Cu₂VS₄ in #111, 2D slab, 2L / LDA / DOS near EF (about ±0.2 eV) 0.735 states/eV per atom
RhPtCu₂ in #160, (112̄0) face, 6.6-Å-thick slab / r²SCAN / average nearest-neighbour interatomic distance 2.531 angstrom / slab thickness between the outermost nuclei 5.225 angstrom / shortest interatomic distance 2.465 angstrom
MnP-type RhAs / GGA-PBEsol / average volume per atom 15.4 Å³ per atom; vs measured: volume 15.09 Å³/atom (diffraction)
Cr₂Mn, film, in (0001) orientation,, film thickness ~12 Å, {111}-oriented with respect to the parent cubic axes, V in place of the outermost Cr / GGA-PBEsol / DOS near EF (about ±0.2 eV) 1.076 states/eV per atom
Lu₂SnCl₂ in #164, 2D slab, layer count 1 / r2SCAN+D3(BJ) / vacuum work function 3.45 eV
Fe₆Co₅Ni, film, in (101̄0) orientation,, film thickness ~10 Å, {211}-oriented with respect to the parent cubic axes, Mo in place of the outermost Fe / BEEF-vdW (remark: doubtful: the cells may differ in a second way, such as a distortion that only some of them made, so their differences needn't come from the stated change) / net magnetization 1.50 Bohr magnetons per atom
Mg₂PbS₃, film, in (112̄0) orientation,, ~8 Å thick, indexed on the ordered crystal's axes / HSE / computed minimum direct band gap 2.277 eV
Zn₂SnGeAs₄ in #82, (1 0 0) face, 11.5-Å-thick slab / BEEF-vdW (remark: doubtful: it includes the strain energy of another functional's geometry) / surface formation energy 0.74 J m-2
Ta₃Ru₂Al in #123, (1 1 0) face, 4.2-Å-thick slab / GGA-PBEsol / surface formation energy 2.43 J m-2
RaHN in #107, C_N defect, 1 out of 8 / HSE (remark: doubtful) / computed maximum gap around the Fermi energy 0.860 eV
La2Ni2Ga in Cmmm, (100) surface, 3.9 Å film / r²SCAN / vacuum work function 2.54 eV
TiMo₂Se₆ in #156, Va_Se (q = 0) defect (site 3 of 6), cell size N_atoms = 36 / HISS / DOS near EF (about ±0.4 eV) 0.105 states/eV per atom